Simulation summary

* indium gallium aluminum antimonide (InGaAlSb3) in P3m1: LDA mean atomic volume 29.8 Å^3/atom
* tantalum(V) oxide in Cmmm, +0.8% uniaxial strain along [100]: r2SCAN mean atomic volume 13.9 Å^3/atom; vs lab value: unstrained Ta2O5 (Pmmm): volume = 12.73 Å³/atom (diffraction)
* lithium tantalum selenide (Li2TaSe2) in P-4m2: LDA mean atomic volume 19.1 Å^3/atom
* K2BaGeO4 in I-4: WC mean atomic volume 20.1 Å^3/atom
* ZrHfSe4 in P-4m2: PET-MAD-S 1.6 (machine-learned potential) mean atomic volume 24.2 Å^3/atom
* L12 MnPd3: PBE mean atomic volume 15.1 Å^3/atom; vs lab value: MnPd3 (I4/mmm): volume = 14.83 Å³/atom (diffraction)
* Li2In3Sn2Pb in Pmmm, -0.75% biaxial strain in the (001) plane: PBE mean atomic volume 25.0 Å^3/atom
* BST50 in Fm-3m, +2.4% biaxial strain in the (110) plane: rigid-ion Morse (force field) mean atomic volume 12.9 Å^3/atom
* titanium tin selenide (TiSnSe4) in P3m1, +2% biaxial strain in the (0001) plane: PBE+D3(BJ) mean atomic volume 23.9 Å^3/atom
* Ca3SiSe in Imma, -1% biaxial strain in the (001) plane: r2SCAN mean atomic volume 30.6 Å^3/atom
* tungsten molybdenum sulfide (WMoS4) in C2/m, at 1.5 GPa: PET-OMAD-S+D3(BJ) (machine-learned potential) mean atomic volume 16.1 Å^3/atom
* elpasolite Cs2LiYCl6 in Fm-3m, at 3 GPa: PBE mean atomic volume 26.7 Å^3/atom; vs lab value: Cs2LiYCl6 (Fm-3m) at ambient pressure: volume = 28.82 Å³/atom (diffraction)
* Al3C2Si in P63/mmc: PBEsol mean atomic volume 11.7 Å^3/atom
* Ba3Sn2 in P43212, -1% uniaxial strain along [001]: r2SCAN mean atomic volume 39.9 Å^3/atom
* Sr2HfMnO6 in P4/mmm: MACE-MPA-0 (machine-learned potential) (remark: not the ground state) mean atomic volume 13.0 Å^3/atom
* fcc copper: revTPSS mean atomic volume 11.2 Å^3/atom; vs lab value: volume = 11.60 Å³/atom (diffraction)